Calculated properties

According to HSE12+SOC, N3TiZr2 in P63/mmc, No. 194 has a density of states N(E) averaged over approximately EF ± 0.4 eV of 0.372 states/eV per atom.
At the r2SCAN+rVV10 level, SnTe in Pnma, No. 62 (at 4 GPa) shows a density of states N(E) averaged over approximately EF ± 0.2 eV of 0.049 states/eV per atom.
According to QSGW, AsO4Sc in Cmmm, No. 65 has a computed minimum vertical band gap of 4.072 eV.
According to r²SCAN, TiV10Zr in C2/m, No. 12 has a volume of 14 Å³/atom.
According to PBEsol, CMoNNb in P-6m2, No. 187 has a formation energy of -0.5 eV per atom.
According to vdW-DF3-opt1, K2LaBiSe4 in P2/m has a volume of 30 Å³/atom.
At the HSE06+D3 level, MgTe in R-3m, No. 166 (-2% uniaxial strain along [11-20]) shows a volume of 33 Å³/atom. Measurements on unstrained MgTe (P63mc) find a volume of 32.42 Å³/atom (diffraction).
According to r²SCAN, CdMgO4Zn2 in Amm2, No. 38 has a formation energy of -1.8 eV per atom.
According to HISS+SOC, AuPd2V in P4/mmm, No. 123 (+1.5% uniaxial strain along [100], other dimensions held) has a computed band gap of 0.0 eV.
According to HSE06, CoIr2Ni in C2/m, No. 12 (+1.5% uniaxial strain along [100]) has a computed band gap of 0.0 eV.
At the rVV10 level, Bi2GeS4 in R-3m, No. 166 (at 1.5 GPa) shows a volume of 24 Å³/atom.
At the revM06 level, AlBGaSb3 in Imm2, No. 44 shows a computed minimum vertical band gap of 1.921 eV.
At the r²SCAN level, NbVAl2 in I4/mmm shows a formation energy of -0.3 eV per atom.
According to PBEsol, CdHgSeTe in P3m1 has a volume of 31 Å³/atom.
At the LDA level, BaHf2O6Sr in R3, No. 146 shows a computed band gap of 4.4 eV.
According to LAK, ZrRh2Ga in I4/mmm has a formation energy of -0.9 eV per atom.
At the PBE0 level, Al2SiTe in I-42d, No. 122 (+2.25% shear strain between [001] and [100]) shows a computed minimum vertical band gap of 2.194 eV, an E_strained − E_unstrained of 1.722 meV atom⁻¹ and a shear stress σs of 0.932 GPa.
At the HSE06 level, GaSiZn4 in Pmmm, No. 47 (on the lattice of Zn4GaAl) shows a computed band gap of 0.0 eV.
At the HSE06 level, CuFe2Pd4Pt in Cmmm, No. 65 shows a formation energy of -0.3 eV per atom.
At the LDA level, Ge2Zn3O5 in Cm shows a directionally averaged hole effective mass (harmonic mean) of 2.137 m0.
At the PBEsol level, MgRhAl in P-62m shows a D_calc of 5.318 g cm⁻³, an average nearest-neighbor distance of 2.566 Å, a lattice parameter along the a axis of 6.477 Å, a cell length c of 3.976 Å and an avg. NN distance at the Al site (12 neighbors) of 2.824 Å.
According to PET-OMat-S (machine-learned potential), Pb5Se4Te in R3m, No. 160 (on the lattice of Hg5Se4Te) has a lowest optical phonon frequency at Γ (imaginary shown as negative) of -39.52 cm⁻¹.
At the r²SCAN level, Al3Co2Ir in P4/mmm, No. 123 shows a net magnetic moment μ of 0.1 μB/atom.
According to HSE06, gamma-BrCu has a computed minimum vertical band gap of 2.156 eV. When BrCu (F-43m) is measured, the band gap is 3.08 eV.
At the TASK level, BeBr5CsMg in P1, No. 1 shows a CBM effective mass of 0.45 m0.
At the WC level, GaInO8V2 in C2/m, No. 12 shows a directionally averaged hole effective mass (harmonic mean) of 1.886 m0.
According to PBEsol, CuInS2 in R3m has a C44 of 15.97 GPa, an isotropic Poisson ratio (VRH) of 0.355, a longitudinal wave speed cL in a polycrystal of 4.573 km/s, a polycrystalline shear wave velocity of 2.167 km/s and an elastic-constant Debye temperature TD of 264.1 K. When CuInS2 (I-42d) is measured, the Debye temperature is 273 K (calorimetric, low-temperature heat capacity).
According to PBEsol, CdMg2Te3 in Cc has a Γ-point frequency of the computational cell's topmost phonon branch of 260.9 cm⁻¹.
At the PBEsol level, Mg4AuCu in I422 (remark: without LO-TO splitting) shows a top zone-centre optical mode of 264 cm⁻¹.
According to GAM, AlAs3Ga3Sb in R3m, No. 160 (+1.2% shear strain between [0001] and [1-100]) has a computed band gap of 0.0 eV.
At the r2SCAN+D3(BJ) level, HfSSe in P3m1, No. 156 (1 + 1 superlattice) shows an average lattice thermal conductivity at 300 K of 11.57 W m-1 K-1, an in-plane (⊥ c) lattice thermal conductivity at 300 K of 15.99 W m-1 K-1 and a mean phonon thermal conductivity κph at 300 K, excluding phonon-isotope scattering of 11.68 W m-1 K-1.
According to PBEsol, chalcopyrite AgGaS2 in I-42d, No. 122 (-1.5% biaxial strain in the (001) plane) (remark: doubtful) has an average electronic part of the relative permittivity of 7.655 and a static refractive index n(0) averaged over directions of 2.767. Experimentally, unstrained AgGaS2 (I-42d) has an electronic permittivity of 5.7 (optical reflectivity). Experimentally, unstrained AgGaS2 (chalcopyrite, I-42d) has a refractive index of 2.32.